Computed values

Compound; Theory; Maximum Pourbaix decomposition energy at pH 2 from 0.9 to 1.5 V [eV atom⁻¹]
plattnerite (O2Pb); a Pourbaix diagram (r²SCAN, with tabulated energies of ions and oxides); 0.41